{"compound": "VTe2H", "space_group": "R3m", "system": "sheet, 2 layers", "method": "r2SCAN+D3(BJ)", "cleavage energy [J/m²]": 0.5}
{"compound": "Cu7Al6", "space_group": "R-3m, no. 166", "system": "(10-11) facet, 8.3 Å film", "method": "r2SCAN+D3(BJ)", "calculated band gap [eV]": 0.0}
{"compound": "Mg2Cd3Te5", "space_group": "I-4m2", "method": "DFT-PBEsol", "calculated smallest direct gap [eV]": 1.253, "expt.": "Cd0.6Mg0.4Te (alloy, F-43m): band gap 2.35 eV (film, 5 K)"}
{"compound": "ordered Mg0.5Hg0.25Zn0.25Se", "space_group": "I-42m, no. 121", "system": "(1 0 0) facet, 11.9 Å film", "method": "DFT-PBEsol", "mean distance to the nearest neighbour [Å]": 2.539, "distance between the film's outermost nuclei [Å]": 11.84, "shortest distance between two atoms [Å]": 2.422}
{"compound": "Mg3MoO6", "space_group": "R-3", "system": "neutral Mg interstitial, 40-atom cell", "method": "mBEEF", "net spin moment of the cell [μB]": 2, "largest spin moment on one atom [μB]": 0.814}
{"compound": "Mo2SSe3", "space_group": "Pmn21", "method": "SCAN+rVV10", "volume [Å³ per atom]": 20}
{"compound": "Ca2Cu4ZnGe3", "space_group": "P-4m2, no. 115", "system": "substitutional Al impurity at the Zn site (Al_Zn), 1 in 4", "method": "r2SCAN+D3(BJ)", "substitution energy [eV]": -0.3}
{"compound": "CoNi2", "space_group": "I41/amd, no. 141", "system": "(0 0 1) facet, 10.3 Å film", "method": "MEAM (force field)", "surface energy [J/m²]": 2.0}
{"compound": "Cs4Au3Ag", "space_group": "Pmm2, no. 25", "system": "neutral Au monovacancy (V_Au) (site 3 of 3), 32-atom cell, from the pure elements", "method": "AM05", "remark": "doubtful: it includes the strain energy of another functional's geometry", "formation energy [eV]": 0.4}
{"compound": "Sc4C2SbTe", "space_group": "P-6m2, no. 187", "system": "neutral Sb-on-Sc antisite (Sb_Sc) (site 2 of 2), 32-atom cell", "method": "DFT-PBEsol", "density of states within about 0.4 eV of the Fermi level [states/eV per atom]": 0.378}
{"compound": "ordered Ba0.75Ca0.25", "space_group": "P4/mmm, no. 123", "system": "(1 1 0) facet, 16.9 Å film", "method": "DFT-HSE06", "work function [eV]": 2.4}
{"compound": "UCoGa5", "space_group": "P4/mmm", "system": "Ni substituting for Co, 1 in 4", "method": "HSEsol", "density of states within about 0.4 eV of the Fermi level [states/eV per atom]": 0.438}